DFT (PBEsol) run on Ga4Al4P3As5 (Pm), +0.8% uniaxial strain along [010] finished: hole mass (harmonic mean over directions) = 0.234 m_e, energy relative to the unstrained cell = 0.502 meV/atom, uniaxial stress, positive in tension = 0.922 GPa
r2SCAN meta-GGA run on Hf2Nb2CN3 (Pm), -0.75% biaxial strain in the (001) plane finished: volume = 11.3 Å³/atom
PET-OMat-S (machine-learned potential) run on Zr3TaC4 (Pm-3m) finished: longitudinal speed of sound in a polycrystal = 7.490 km/s, transverse speed of sound in a polycrystal = 4.540 km/s, elastic Debye temperature = 643.4 K
WC run on ZrTiSi2 (Pmm2) (remark: doubtful: it includes the strain energy of another functional's geometry) finished: formation energy = -0.57 eV/atom
r2SCAN meta-GGA run on InSn3 (Fm-3m), -0.8% uniaxial strain along [111] (remark: doubtful) finished: mean Fermi velocity = 11.04 10⁵ m/s
DFT (PBEsol) run on ordered Hf0.5Ti0.5O2 (Pmmm) finished: formation energy = -3.34 eV/atom [experiment: HfTiO4 (orthorhombic alpha-PbO2 type, disordered, Pbcn): formation enthalpy = -2034 kJ/mol (powder, 298 K, oxide-melt solution calorimetry with tabulated oxide enthalpies)]
DFT (PBE) run on Co3Fe2Ni5 (P4/mmm) finished: density = 8.555 g/cm³, mean distance to the nearest neighbour = 2.452 Å, lattice constant a = 2.982 Å, lattice constant c = 12.70 Å, mean distance from the Co site to its 14 nearest neighbours = 2.615 Å
WC run on KLaZr2Se6 (P4/mmm) (remark: doubtful: it includes the strain energy of another functional's geometry) finished: formation energy = -1.43 eV/atom
DFT (PBEsol) run on Ti5Ge3 (P6_3/mcm), -2% biaxial strain in the (0001) plane finished: lattice constant a = 7.351 Å, lattice constant c = 5.197 Å, density = 6.245 g/cm³, mean distance to the nearest neighbour = 2.541 Å, shortest distance from Ge to its first shell of neighbours = 2.522 Å, longest distance from Ge to its first shell of neighbours = 3.049 Å [experiment: unstrained Ti5Ge3 (Mn5Si3 type (D8_8), P63/mcm): a = 7.552, c = 5.234 Å (X-ray diffraction)]
MACE-MPA-0 (machine-learned potential) run on In2GaB2Sb5 (Imm2) finished: volume = 26.9 Å³/atom
GW (G0W0 from PBE) run on hafnium dioxide (HfO2) (P4_2/nmc) finished: calculated band gap = 6.31 eV [experiment: HfO2 (phase not stated): band gap = 5.8 eV (approximate)]
DFT (PBE) run on PdNi3GeSi (Pmma), at 4.5 GPa finished: calculated band gap = 0.00 eV
DFT (PBE) run on AgCuIn4 (I422) (remark: doubtful: the k-mesh, or the interpolation on it, may be too coarse) finished: density of states within about 0.2 eV of the Fermi level = 0.386 states/eV per atom
DFT (PBEsol) run on Co2ZrSnH6 (Amm2), +0.8% biaxial strain in the (001) plane finished: longest distance from H to its first shell of neighbours = 1.742 Å, strain normal to the (001) plane = -0.769 %
PET-OMat-S (machine-learned potential) run on bcc barium metal finished: volume = 63.9 Å³/atom [experiment: volume = 62.50 Å³/atom (5 K, diffraction)]
DFT (PBEsol) run on LaSO (Cmce) finished: lattice constant a = 13.16 Å, lattice constant b = 5.869 Å, lattice constant c = 5.865 Å, density = 5.483 g/cm³, mean distance to the nearest neighbour = 2.282 Å, shortest distance from La to its first shell of neighbours = 2.369 Å [experiment: a = 13.215, b = 5.943, c = 5.938 Å (diffraction, on the paper's own axes)]